Formula, Symmetry, System, Method, Remark, Result, measured
gamma-CuBr, F-43m, -, r2SCAN, -, theoretical energy band gap 0.95 eV, band gap = 2.94 eV (298 K)
Cu₃Al, #187, -, PBEsol, -, crystallographic density Dx 7.387 g/cm3; mean nearest-neighbour (NN) spacing 2.524 Å; lattice parameter along the a axis 2.646 Å; cell parameter along the c axis 8.066 Å; avg. NN distance at the Al site (12 neighbors) 2.594 Å, -
AlB₂N₂P, #156, -, r²SCAN0, -, theoretical Eg^dir 3.302 eV, -
antifluorite Na₂S, -, -2% (001) biaxial strain, HSE06@PBE, -, theoretical energy band gap 3.58 eV, -
BiLiCs₂Cl₆, #225, -, PET-OMat-S+D3(BJ) (machine-learned potential), -, volume per atom 29.5 Å3/atom, -
rock-salt BaS, Fm-3m, +1.6% biaxial strain in the (001) plane, PET-OMat-S+D3(BJ) (machine-learned potential), without LO-TO splitting, highest-frequency Γ mode without LO–TO splitting 157 cm-1, unstrained BaS (Fm-3m): highest zone-centre phonon = 150 cm⁻¹ (infrared reflection TO mode)
KYS2, R-3m, -0.75% biaxial strain in the (0001) plane, PBEsol, -, lattice parameter along the a axis 3.961 Å; cell parameter along the c axis 21.82 Å; crystallographic density Dx 3.228 g/cm3; mean nearest-neighbour (NN) spacing 2.831 Å; minimum first-shell distance around S 2.728 Å; d_max from S to its first coordination shell 2.728 Å, "unstrained KYS2 (α-NaFeO2 type, R-3m): a = 4.022, c = 21.85 Å"
Pt₂AgTi, #187, -, PBEsol, -, incompressibility 184 GPa, -
MoTa₂B₆, #166, -, PET-OMAD-S (machine-learned potential), -, incompressibility 269 GPa, -
Ag, -, at p = 10 GPa, r2SCAN, -, volume per atom 16.0 Å3/atom, Ag (Fm-3m) at ambient pressure: volume = 17.06 Å³/atom (diffraction)
AlB2-type VB₂, #191, -, AM05, -, (ρλ)_ab 7.525 10⁻¹⁶ Ω m²; c-axis resistivity scaling figure of merit (ρ0λ) 6.259 10⁻¹⁶ Ω m², -
LaSe, Fm-3m, on the lattice of LaS, r2SCAN, -, second-order elastic constant C44 14.19 GPa; free-carrier plasma energy averaged over all directions 5.981 eV; orientationally averaged ρλ figure of merit 11.28 10⁻¹⁶ Ω m²; Poisson's ratio (Voigt–Reuss–Hill average) 0.343, -